Calculated properties

compound, symmetry, system, theory, remark, result, experiment
F4 H1 Na5, C2/m, biaxially strained by -0.5% in the (010) plane, HSE06, -, calculated band gap 5.68 eV, -
CaZnV2O7, C2, -, PBEsol, doubtful, mean electron mass 1.99 m_e, -
Ta2NbC3, Cmcm, -, r2SCAN, -, lattice constant a 4.466 Å; lattice constant b 13.46 Å; lattice constant c 4.466 Å; density 12.15 g/cm³; mean distance to the nearest neighbour 2.226 Å, -
Co1 Ge2 Ni1 Si2, R3m, biaxially strained by +1% in the (0001) plane, rMS-RPBEl, -, calculated band gap 0.00 eV, -
CsCl-type SrTe, -, at a pressure of 2 GPa, PBEsol, -, onset of strong absorption (10 per μm) 1.666 eV; reflectance at 589 nm 30.23 %; refractive index at 589 nm 3.256; extinction coefficient at 589 nm 0.744; refractive index at 193 nm 1.565; extinction coefficient at 193 nm 2.358, SrTe (Fm-3m) at ambient pressure: refractive index 2.41 (at 589 nm)
Fe4 Ni2 Pd1 Pt1, Cmmm, at a pressure of 2.5 GPa, LDA, -, net moment 1.55 μB/atom, -
Co1 Ga1 Ni2, P4/mmm, -, RPA@PBEsol, doubtful: it includes the strain energy of another functional's geometry, energy of formation -0.21 eV/atom, -
C2 Cu1 N3, Cmcm, under +3.6% shear between [001] and [100], r2SCAN+D3(BJ), -, mean electron mass 0.37 m_e, -
Cu1 Pd1 V3, I4mm, -, PBEsol, -, volume 12.9 Å³/atom, -
PtZr2S3Se3, R3, -, r2SCAN+rVV10, -, calculated smallest direct gap 1.396 eV, -
C14H12O8S4, P-1, at 1.5 GPa, r2SCAN+D3(BJ), -, volume 10.0 Å³/atom, "C14H12O8S4 (P-1) at ambient pressure: volume 11.43 Å³/atom (100 K, diffraction)"
Pt1 U1, Cmcm, biaxially strained by +2.4% in the (001) plane, TM, -, calculated band gap 0.00 eV, "unstrained Pt1 U1 (phase not stated): band gap 0 eV (a metal, no gap)"
Bi1 Sn1 Tl1, R3m, -, PBEsol, -, density 8.833 g/cm³; mean distance to the nearest neighbour 3.098 Å; lattice constant a 4.364 Å; lattice constant c 18.19 Å; mean distance from the Tl site to its 6 nearest neighbours 3.363 Å, -
S6 Se4 Sn3 Ti2, P3m1, -, HSE06+D3(BJ), -, calculated band gap 0.82 eV, -
Ni5 Ru4, I4/mmm, using the Fe4Ni5 cell parameters, PBEsol+DMFT, -, largest lasting moment of a d shell in the paramagnet 0.177 μB; largest instantaneous moment of a d shell 1.560 μB; mass enhancement of the quasiparticles 1.428, -
Cr2 Mn2 Nb1 Ta1, Imm2, -, PET-OMat-S (machine-learned potential), -, lowest optical phonon at the zone centre (negative if imaginary) 138.6 cm⁻¹, -
Cd3 S2 Se4 Zn3, P3m1, -, HSE06, -, calculated band gap 1.88 eV, -
Be2Zn5S7, R3m, +1% biaxial strain in the (0001) plane, PBEsol+D4, -, mean electron mass 0.24 m_e, -
NbW3Ni4Ge4, Pm, -, r2SCAN, -, volume 13.6 Å³/atom, -
HfPd, P4/nmm, -, optB88-vdW, -, density of states within about 0.2 eV of the Fermi level 0.829 states/eV per atom; mean Fermi velocity 2.589 10⁵ m/s, -
C8H10N14O4, P-1, "+2% equibiaxial strain in (001), other strain components zero", r2SCAN+D4, doubtful, mean electron mass 4.40 m_e, -
O8 Ti3 W1, Immm, -, PET-OMat-S (machine-learned potential), -, volume 11.1 Å³/atom, -
C1 Cr2 Ge1 La1 Si1, P4mm, -, PBEsol, -, transverse speed of sound in a polycrystal 4.180 km/s; elastic Debye temperature 563.8 K, -
Ge9Sn, I-4, -, PET-OMAD-S (machine-learned potential), -, elastic constant C44 43.64 GPa; Poisson's ratio (Hill average) 0.255; Vickers hardness (empirical estimate) 5.269 GPa; longitudinal speed of sound in a polycrystal 4.445 km/s; transverse speed of sound in a polycrystal 2.548 km/s; elastic Debye temperature 292.7 K, -
α-PbO2-type SnO2, Pbcn, -1.5% biaxial strain in the (100) plane, r2SCAN, doubtful, hole mass (harmonic mean over directions) 1.595 m_e, -
Ge3 Pb4 Sn1, Cmm2, -, PBEsol, -, volume 32.8 Å³/atom, -
Ag1 Mg1 Pt4, F-43m, -, PBEsol, -, calculated band gap 0.00 eV, -
C1 Se2, Pa-3, at a pressure of 2 GPa, GW (G0W0@PBE), -, calculated band gap 3.54 eV, -
K2AuLiTe2, C2/m, -, PBEsol, -, energy of formation -0.75 eV/atom, -
ScNb3C2P2, P3m1, -0.5% uniaxial strain along [1-100], PET-OMAD-S (machine-learned potential), -, "energy relative to the unstrained cell 0.272 meV/atom; uniaxial stress, positive in tension -1.258 GPa", -
Br2 I2 Sn1, C2/c, at a pressure of 0.5 GPa, r2SCAN+D3(BJ), -, longest distance from Sn to its first shell of neighbours 2.665 Å; change in volume -5.766 %, -
Ta2VWC3, Cm, -, PET-OMat-S (machine-learned potential), -, energy of formation -0.49 eV/atom, -